We ran PBEsol+DMFT on Ti3P (Pm-3n, No. 223) and found that its largest long-lived d-shell local moment in the paramagnetic state is 0.234 μB, its largest instantaneous d-shell magnetic moment is 1.663 μB and its quasiparticle mass enhancement factor m*/mb is 1.226.
When silver indium diselenide (AgInSe2) (R-3m, No. 166) (-1.5% biaxial strain in the (11-20) plane) is calculated with PBEsol (remark: without LO-TO splitting), the ω_max(Γ) is 167 cm-1. In experiments on unstrained AgInSe2 (I-42d), the highest zone-centre phonon is 219 cm⁻¹ (single crystal, polarised far-infrared reflectivity at room temperature).